Computed values

SnGeBi2Te5 (R3m) | HSE03 | calculated smallest direct gap 0.381 eV
Ge-I, under 1.5 GPa pressure | PBEsol (remark: doubtful: the gap is so narrow that the bands may be crossed or inverted) | calculated smallest direct gap 0.017 eV
In3P2As (P3m1) | PBE (remark: doubtful: the gap is so narrow that the bands may be crossed or inverted) | calculated smallest direct gap 0.040 eV
hexagonal LaCl3, under 6 GPa pressure | PBE0@PBE | calculated smallest direct gap 7.480 eV [experimental value: LaCl3 (P63/m) at ambient pressure: optical gap = 6.53 eV (10 K, luminescence excitation spectrum)]
orthorhombic ordered Si0.5Ge0.5 (Imm2) | PBE | calculated smallest direct gap 1.141 eV
WMoO6 (Pmm2), +1.2% biaxial strain in the (001) plane | AM05 (remark: doubtful: the gap is so narrow that the bands may be crossed or inverted) | calculated smallest direct gap 0.481 eV
tetragonal In2GaBAs4 (I-4) | PBE0@PBE | calculated smallest direct gap 1.690 eV
trigonal K3Sb2Cl9 (P321), biaxially strained by +1.5% in the (0001) plane | HSE06@PBE | calculated smallest direct gap 3.448 eV
rhombohedral Ba2BiTaO6 (R-3) | HSE06@PBE | calculated smallest direct gap 3.696 eV [experimental value: Ba2BiTaO6 (R-3): band gap = 3.2 eV (film, 40 nm, optical absorption)]
BaSc2TiO6 (R32), at 10 GPa | PBE0 | calculated smallest direct gap 4.205 eV
orthorhombic ScNbO4 (Cmmm), biaxially strained by -2.4% in the (010) plane | PBEsol | calculated smallest direct gap 2.176 eV [experimental value: unstrained ScNbO4 (monoclinic wolframite-type, P2/c): band gap = 4.8 eV (powder, UV-vis diffuse reflectance)]
rhombohedral Li7Ag2N3 (R-3m), applied [1-100]–[0001] shear of +5.4% | PBE0@PBE | calculated smallest direct gap 2.895 eV